r2SCAN+rVV10 run on Bi2 Pt3 Sn1 (Cmcm) finished: mean atomic volume = 21.8 A^3/atom
r2SCAN run on Pt6 Ti1 Y1 (P4/mmm) finished: mean atomic volume = 16.1 A^3/atom
HSE06 run on Ho1 O4 Ta1 (P2/c) finished: mean atomic volume = 12.1 A^3/atom
r2SCAN+rVV10 run on Ba2 F4 O3 W1 (Cc) finished: mean atomic volume = 15.4 A^3/atom; vs lab value: volume = 15.59 Å³/atom (diffraction)